With MS2, we obtain for YZn4Ag (space group #216) a DOS within ~0.2 eV of E_F of 0.510 states/eV per atom.
Calculations on HfZr2N2 (space group #71) with PBEsol yield an electron-phonon resistivity at 300 K of 29.9 μΩ cm.
Calculations on BeMgGeTe4 (space group #82) with r2SCAN yield a lowest q = 0 optical phonon frequency ν_opt (minus sign if imaginary) of 58.69 cm^-1.
With vdW-DF3-opt2, we obtain for Sc2Se2Te (space group #71) an average volume per atom of 26.3 Å^3/atom.
With PBEsol, we obtain for AuAg (space group #227) a dimensionless electron–phonon coupling λ_el-ph of 0.161 and a conduction-electron mean free path at 300 K of 35.69 nm.
Calculations on La3CuO6 (space group #10) with SevenNet-0 (machine-learned potential) yield a polycrystalline shear modulus in the Voigt-Reuss-Hill approximation of 40.36 GPa, a Young's modulus (Voigt–Reuss–Hill average) of 107.7 GPa, a Poisson's ratio (Hill) of 0.334, a v_L (polycrystal) of 5.047 km/s, a transverse elastic wave velocity in the polycrystal of 2.521 km/s and an elastic Debye temperature θ_D of 340.9 K.
Calculations on Cs3AuO (space group #221) with SevenNet-0 (machine-learned potential) yield an average volume per atom of 39.9 Å^3/atom. Experiment gives Cs3AuO (P63/mmc) a volume of 37.49 Å³/atom (diffraction).
Calculations on Ti3RePd2 (space group #123) with PBEsol yield a C33 of 188.8 GPa, a C44 of 75.09 GPa, a Poisson's ratio (Hill) of 0.376, a v_L (polycrystal) of 5.064 km/s, a transverse elastic wave velocity in the polycrystal of 2.257 km/s and an elastic Debye temperature θ_D of 306.5 K.
With HSE06, we obtain for rock-salt BaO (space group #225) (at p = 8 GPa) a calculated E_g^dir of 3.017 eV. Experimentally, BaO (NaCl type, Fm-3m) at ambient pressure has a smallest direct gap of 3.98 eV (single crystal, 2 K, direct gap at X point).
Calculations on WTi2C3 (space group #38) with r2SCAN yield an average volume per atom of 10.7 Å^3/atom.
Calculations on SrCaRh2Zn (space group #44) with PET-OMat-S (machine-learned potential) yield a lowest q = 0 optical phonon frequency ν_opt (minus sign if imaginary) of 75.18 cm^-1.
With PBEsol, we obtain for Au3Pd2In (space group #187) a bulk modulus of 157 GPa.
Calculations on Hf2Pt2ZnHg (space group #12) ((001) biaxial strain, ε = +1.6%) with r2SCAN yield a calculated bandgap of 0.00 eV.
Calculations on SnTiO3 (space group P21/m) (-2.4% biaxial strain in the (010) plane) with r²SCAN+rVV10 yield an average volume per atom of 13.5 Å^3/atom.
With r2SCAN, we obtain for wurtzite InAs (ε_[11-20] = -1%, uniaxial) a lattice parameter a of 4.312 Å, a length of lattice vector c of 7.094 Å, a ρ_calc of 5.555 g/cm3, an average nearest-neighbor distance of 2.636 Å, a min. As–1NN distance of 2.636 Å and a largest As–ligand distance in the first coordination shell of 2.650 Å. In the lab, unstrained InAs (F-43m) shows a density of 5.68 g/cm³ (300 K). In the lab, unstrained InAs (wurtzite, P63mc) shows a = 4.274 Å.
Calculations on AuAg3In2 (space group #38) with MACE-MPA-0 (machine-learned potential) yield a polycrystalline shear modulus in the Voigt-Reuss-Hill approximation of 14.11 GPa, a Young's modulus (Voigt–Reuss–Hill average) of 39.76 GPa, a Poisson's ratio (Hill) of 0.409, a v_L (polycrystal) of 2.932 km/s, a transverse elastic wave velocity in the polycrystal of 1.153 km/s and an elastic Debye temperature θ_D of 144.4 K.